Calculated properties

r²SCAN gives HgMgTlY (F4̄3m) (remark: doubtful: it includes the strain energy of another functional's geometry) a ΔHf of -0.4 eV/atom.
GGA-PBEsol gives As₃Ru₄S₄Sb (P1) a ΔHf of -0.5 eV/atom.
r²SCAN-L predicts that TiMo5PtAl (Pmm2) has a ΔHf of -0.2 eV/atom.
rVV10 predicts that Ga₂Pt₂Zn (P3̄m1) has a ΔHf of -0.5 eV/atom.
r²SCAN predicts that BaMg₂S₃ (Immm) has a ΔHf of -1.9 eV/atom.
vdW-DF-cx gives Cu2GeSe3 (Cmc21) (remark: doubtful: it includes the strain energy of another functional's geometry) a ΔHf of -0.1 eV/atom. As measured, Cu2GeSe3 (Cc) has a formation enthalpy of -170 kJ/mol (at 298 K, by electromotive force measurements).
WC gives MgPbSe₃Sn (P3m1) (remark: doubtful: it includes the strain energy of another functional's geometry) a ΔHf of -0.7 eV/atom.
r²SCAN-L gives SeSiY₂ (R3̄m) (remark: doubtful: it includes the strain energy of another functional's geometry) a ΔHf of -1.4 eV/atom.
MS-B86bl gives AlAs₂Hf₄Zr₂ (Amm2) a ΔHf of -0.7 eV/atom.
HSE gives CNZr₄ (I4₁md) (remark: doubtful: it includes the strain energy of another functional's geometry) a ΔHf of -1.0 eV/atom.
HSE predicts that Ag₂LaY (Fm3̄m) (remark: doubtful: it includes the strain energy of another functional's geometry) has a ΔHf of -0.3 eV/atom.
HSE gives Au₅Cu₄Ga₂ (C2/m) (remark: doubtful: it includes the strain energy of another functional's geometry) a ΔHf of -0.1 eV/atom.
PET-OMAD-S+D3(BJ) (machine-learned potential) predicts that Al₃GaIn₂Se₆ (Cm) has a ΔHf of -0.5 eV/atom.
HSE predicts that Cr₃N₄Ta₄W (I4mm) has a ΔHf of -0.6 eV/atom.
BEEF-vdW gives Cu₂InPt₃ (Cmmm) (remark: doubtful: it includes the strain energy of another functional's geometry) a ΔHf of -0.3 eV/atom.
HSE gives Rh2InSn (I4/mmm) (remark: doubtful: it includes the strain energy of another functional's geometry) a ΔHf of -0.6 eV/atom.
r²SCAN+D4 predicts that Ba₅Sr₂ (R3̄m) has a ΔHf of 0.0 eV/atom.
r²SCAN gives HfSi₂Ta₃ (Fmm2) a ΔHf of -0.6 eV/atom.
DFT-LDA gives a two-dimensional structure of Ga₂In₄Se₃Te₃ (Cm) (1-layer) (remark: doubtful: it includes the strain energy of another functional's geometry) a ΔHf of -0.3 eV/atom.
vdW-DF gives a sheet of Sc2Se3 (R-3m) (1 layer) (remark: doubtful: it includes the strain energy of another functional's geometry) a ΔHf of -1.7 eV/atom.
SOGGA predicts that Nb₂TaW₈ (C2/m) (remark: doubtful: it includes the strain energy of another functional's geometry) has a ΔHf of -0.1 eV/atom.
DFT-LDA predicts that PuRu (Pm-3m) (remark: doubtful) has a ΔHf of -0.2 eV/atom.
MACE-MPA-0 (machine-learned potential) gives Bi₄Sc₅Se (I4/mmm) a ΔHf of -0.8 eV/atom.
GGA-PBEsol gives Cu₅Mg (R32) a ΔHf of 0.0 eV/atom.
GGA-PBEsol predicts that Cs2Rh2Se3S (Cm) has a ΔHf of -0.7 eV/atom.
DFT-LDA gives F₆GeTe₂Zn₃ (C2) (remark: doubtful: it includes the strain energy of another functional's geometry) a ΔHf of -1.8 eV/atom.
SG4 gives AuPt₂Zn₆ (C2/m) (remark: doubtful: it includes the strain energy of another functional's geometry) a ΔHf of -0.3 eV/atom.
r²SCAN predicts that Ag₅Cu (P4/mmm) has a ΔHf of 0.0 eV/atom.
PET-OMat-S (machine-learned potential) gives Ni2Zr3Ge4 (C2/m) a ΔHf of -0.7 eV/atom.
r²SCAN+D3(BJ) gives Hf3TiSe8 (P-3m1) a ΔHf of -1.5 eV/atom.
r²SCAN gives Zr3TiNb2Sb2 (I4mm) a ΔHf of -0.4 eV/atom.
r²SCAN+SOC predicts that CaY4Pt5 (P4/mmm) (remark: doubtful: it includes the strain energy of another functional's geometry) has a ΔHf of -1.2 eV/atom.